Computed values

We ran DFT (r2SCAN) on Ag2CuAu9 in C2/m and found that its lattice parameter along the a axis is 14.04 angstrom, its b is 5.814 angstrom, its c is 5.009 angstrom, its calculated density is 16.67 g/cm3, its mean nearest-neighbour distance is 2.840 angstrom and its β (conventional cell) is 90.31 deg.

We ran r2SCAN+rVV10 on Mn2Ga2S5 in P-3m1 (FM) and found that its lattice parameter along the a axis is 3.681 angstrom, its c is 15.26 angstrom, its calculated density is 3.798 g/cm3 and its mean nearest-neighbour distance is 2.344 angstrom. In the lab, Mn2Ga2S5 (trigonal, P-3m1) shows a = 3.72, c = 15.24 Å (single crystal) and a density of 3.73 g/cm³.

We ran DFT (PBEsol) on UGa in Cmmm (optimized from a Cmmm geometry) (remark: doubtful) and found that its lattice parameter along the a axis is 5.346 angstrom, its b is 10.66 angstrom, its c is 5.352 angstrom, its calculated density is 13.41 g/cm3, its mean nearest-neighbour distance is 2.605 angstrom and its shortest interatomic distance involving Ga is 2.644 angstrom.

When Zr3SSe3Te2 in P3m1 (biaxially strained by -1.2% in the (0001) plane) is calculated with r2SCAN+D3(BJ), the lattice parameter along the a axis is 3.775 angstrom, the c is 19.16 angstrom, the calculated density is 5.602 g/cm3, the mean nearest-neighbour distance is 2.698 angstrom, the minimum first-shell coordination distance d_min of S is 2.574 angstrom and the longest S–X distance (X = first-shell neighbor) is 2.574 angstrom.

We ran DFT (r2SCAN) on Sc3Sn3Si2 in P-62m and found that its lattice parameter along the a axis is 7.089 angstrom, its c is 3.880 angstrom, its calculated density is 5.380 g/cm3, its mean nearest-neighbour distance is 2.777 angstrom, its minimum first-shell coordination distance d_min of Sc is 2.912 angstrom and its longest Sc–X distance (X = first-shell neighbor) is 3.149 angstrom.

When V2PdAuNi8 in P-4m2 is calculated with DFT (PBEsol), the lattice parameter along the a axis is 4.619 angstrom, the c is 6.536 angstrom, the calculated density is 10.42 g/cm3 and the mean nearest-neighbour distance is 2.425 angstrom.

We ran DFT (r2SCAN) on W6Ni7 in R-3m (biaxially strained by +0.5% in the (0001) plane) and found that its lattice parameter along the a axis is 4.747 angstrom, its c is 25.59 angstrom, its calculated density is 15.10 g/cm3, its mean nearest-neighbour distance is 2.472 angstrom, its minimum first-shell coordination distance d_min of Ni is 2.359 angstrom and its longest Ni–X distance (X = first-shell neighbor) is 2.869 angstrom.

We ran DFT (r2SCAN) on Hf6SnBi2 in P-62m and found that its lattice parameter along the a axis is 7.652 angstrom, its c is 4.045 angstrom, its calculated density is 13.01 g/cm3, its mean nearest-neighbour distance is 2.903 angstrom, its minimum first-shell coordination distance d_min of Bi is 2.924 angstrom and its longest Bi–X distance (X = first-shell neighbor) is 3.094 angstrom.

When MgHgPb2As4 in I-4 (biaxially strained by +0.5% in the (001) plane) is calculated with DFT (r2SCAN), the lattice parameter along the a axis is 6.225 angstrom, the c is 12.30 angstrom, the calculated density is 6.544 g/cm3, the mean nearest-neighbour distance is 2.656 angstrom, the minimum first-shell coordination distance d_min of As is 2.626 angstrom and the longest As–X distance (X = first-shell neighbor) is 2.726 angstrom.

When Bi2AlS4I in C2/m (biaxially strained by +1% in the (001) plane) is calculated with DFT (r2SCAN), the lattice parameter along the a axis is 12.28 angstrom, the b is 3.870 angstrom, the c is 10.17 angstrom, the calculated density is 5.429 g/cm3, the mean nearest-neighbour distance is 2.613 angstrom and the minimum first-shell coordination distance d_min of S is 2.350 angstrom.

When CdClI in P21/m (+1.2% uniaxial strain along [001]) is calculated with HSE06+D3, the lattice parameter along the a axis is 6.855 angstrom, the b is 4.098 angstrom, the c is 7.038 angstrom, the calculated density is 4.644 g/cm3, the mean nearest-neighbour distance is 2.759 angstrom and the minimum first-shell coordination distance d_min of Cd is 2.667 angstrom.

When In2B3N4As in Imm2 (biaxially strained by +1.5% in the (001) plane) is calculated with r2SCAN+D3(BJ), the lattice parameter along the a axis is 2.738 angstrom, the b is 2.974 angstrom, the c is 28.72 angstrom, the calculated density is 5.581 g/cm3, the mean nearest-neighbour distance is 1.763 angstrom and the minimum first-shell coordination distance d_min of In is 2.083 angstrom.

When Sn3Zr2SSe9 in P3m1 (uniaxial strain ∥ [11-20]: +3%) is calculated with HSE06+D3, the lattice parameter along the a axis is 3.790 angstrom, the c is 31.27 angstrom, the calculated density is 5.374 g/cm3, the mean nearest-neighbour distance is 2.659 angstrom, the minimum first-shell coordination distance d_min of Zr is 2.675 angstrom and the longest Zr–X distance (X = first-shell neighbor) is 2.705 angstrom.

We ran DFT (r2SCAN) on Ag5Cu3 in I4mm and found that its lattice parameter along the a axis is 3.983 angstrom, its c is 15.27 angstrom, its calculated density is 10.01 g/cm3 and its mean nearest-neighbour distance is 2.668 angstrom.

When Na2LiPSe4 in I-4 is calculated with hybrid DFT (HSE06), the lattice parameter along the a axis is 7.141 angstrom, the c is 7.830 angstrom, the calculated density is 3.325 g/cm3 and the mean nearest-neighbour distance is 2.463 angstrom.

When C6H10Cl4N4Sn in P-1 (at 1.5 GPa) is calculated with HSE06+D3, the lattice parameter along the a axis is 7.036 angstrom, the b is 7.289 angstrom, the c is 6.973 angstrom, the calculated density is 2.118 g/cm3, the mean nearest-neighbour distance is 1.282 angstrom and the ⟨d⟩ from the Sn site to its 4 NNs is 2.697 angstrom.

We ran DFT (PBEsol) on NpOs2 in Fd-3m and found that its lattice parameter along the a axis is 7.441 angstrom, its calculated density is 19.91 g/cm3 and its mean nearest-neighbour distance is 2.782 angstrom. In experiments on it, a = 7.528 Å (cubic Laves phase (MgCu2 type)).

We ran DFT (r2SCAN) on In5GaP6 in P3m1 (biaxially strained by +1% in the (0001) plane) and found that its lattice parameter along the a axis is 4.153 angstrom, its c is 20.23 angstrom, its calculated density is 4.559 g/cm3, its mean nearest-neighbour distance is 2.517 angstrom, its minimum first-shell coordination distance d_min of P is 2.376 angstrom and its longest P–X distance (X = first-shell neighbor) is 2.572 angstrom.

We ran DFT (r2SCAN) on LuCu6O8 in Fm-3m and found that its lattice parameter along the a axis is 9.174 angstrom, its calculated density is 5.887 g/cm3 and its mean nearest-neighbour distance is 1.933 angstrom.

We ran DFT (r2SCAN) on Ca4CdSn2 in R-3m (at 6 GPa) and found that its lattice parameter along the a axis is 5.154 angstrom, its c is 25.12 angstrom, its calculated density is 4.397 g/cm3, its mean nearest-neighbour distance is 3.116 angstrom, its minimum first-shell coordination distance d_min of Sn is 3.092 angstrom and its longest Sn–X distance (X = first-shell neighbor) is 3.212 angstrom.

When CaPt2AlSn in P4/nmm (uniaxial strain ∥ [110]: -2%) is calculated with DFT (r2SCAN), the lattice parameter along the a axis is 4.230 angstrom, the c is 11.33 angstrom, the calculated density is 9.444 g/cm3, the mean nearest-neighbour distance is 2.717 angstrom, the minimum first-shell coordination distance d_min of Ca is 3.207 angstrom and the longest Ca–X distance (X = first-shell neighbor) is 3.673 angstrom.

When alpha-As2Te3 (uniaxial strain ∥ [001]: +1%) is calculated with r2SCAN+D3(BJ), the lattice parameter along the a axis is 14.54 angstrom, the b is 4.009 angstrom, the c is 10.05 angstrom, the calculated density is 6.061 g/cm3, the mean nearest-neighbour distance is 2.704 angstrom and the minimum first-shell coordination distance d_min of As is 2.641 angstrom. Experimentally, As2Te3 (C2/m) has a = 14.342, b = 4.016, c = 9.89 Å (300 K, powder X-ray diffraction, on the paper's own axes). Experimentally, unstrained As2Te3 (monoclinic, C2/m) has a density of 6.25 g/cm³.

When C in C2/m is calculated with DFT (r2SCAN), the lattice parameter along the a axis is 7.045 angstrom, the b is 2.515 angstrom, the c is 4.283 angstrom, the calculated density is 3.273 g/cm3, the mean nearest-neighbour distance is 1.520 angstrom and the β (conventional cell) is 105.4 deg. Experimentally, C (phase not stated) has a density of 3.5 g/cm³ (293 K, higher of two allotrope values).

When Au2CdGeS4 in Pmn21 (biaxially strained by +1.6% in the (100) plane) is calculated with DFT (r2SCAN), the lattice parameter along the a axis is 7.795 angstrom, the b is 7.315 angstrom, the c is 6.693 angstrom, the calculated density is 6.154 g/cm3, the mean nearest-neighbour distance is 2.299 angstrom and the minimum first-shell coordination distance d_min of Cd is 2.544 angstrom.

We ran DFT (r2SCAN) on HfIr6Sn in Cmmm (P4/mmm site ordering) and found that its lattice parameter along the a axis is 5.597 angstrom, its b is 5.598 angstrom, its c is 7.881 angstrom, its calculated density is 19.50 g/cm3 and its mean nearest-neighbour distance is 2.783 angstrom.

We ran DFT (r2SCAN) on BaSrZrTiO6 in F-43m and found that its lattice parameter along the a axis is 8.129 angstrom, its calculated density is 5.688 g/cm3, its mean nearest-neighbour distance is 2.166 angstrom, its minimum first-shell coordination distance d_min of Sr is 2.875 angstrom and its longest Sr–X distance (X = first-shell neighbor) is 2.875 angstrom.

When V3Cr3Ge2 in R32 is calculated with DFT (r2SCAN), the lattice parameter along the a axis is 6.545 angstrom, the c is 8.031 angstrom, the calculated density is 7.591 g/cm3 and the mean nearest-neighbour distance is 2.382 angstrom.

We ran DFT (r2SCAN) on TaNb3As2N2 in Cm and found that its lattice parameter along the a axis is 11.41 angstrom, its b is 3.122 angstrom, its c is 6.564 angstrom, its calculated density is 9.400 g/cm3, its mean nearest-neighbour distance is 2.346 angstrom and its β (conventional cell) is 105.5 deg.

We ran r2SCAN+D3(BJ) on C10H2CuF12O4 in P-1 (at 3 GPa) and found that its lattice parameter along the a axis is 4.702 angstrom, its c is 11.03 angstrom, its calculated density is 2.765 g/cm3, its mean nearest-neighbour distance is 1.297 angstrom, its minimum first-shell coordination distance d_min of C is 1.072 angstrom and its longest C–X distance (X = first-shell neighbor) is 1.531 angstrom. Experiment gives C10H2CuF12O4 (P-1) a = 5.428, b = 5.849 Å (100 K, crystal structure analysis, on the paper's own axes).

When TiNbSi2As2 in P4mm is calculated with DFT (r2SCAN), the lattice parameter along the a axis is 3.483 angstrom, the c is 7.881 angstrom, the calculated density is 6.025 g/cm3 and the mean nearest-neighbour distance is 2.598 angstrom.

We ran DFT (r2SCAN) on YTi2Al4 in I4/mmm and found that its lattice parameter along the a axis is 6.866 angstrom, its c is 5.436 angstrom, its calculated density is 3.791 g/cm3 and its mean nearest-neighbour distance is 2.732 angstrom.

We ran DFT (r2SCAN) on NiIrCu6 in P4/mmm (biaxially strained by +2% in the (001) plane) and found that its lattice parameter along the a axis is 5.263 angstrom, its c is 3.404 angstrom, its calculated density is 11.14 g/cm3, its mean nearest-neighbour distance is 2.499 angstrom, its minimum first-shell coordination distance d_min of Ni is 2.476 angstrom and its longest Ni–X distance (X = first-shell neighbor) is 2.631 angstrom.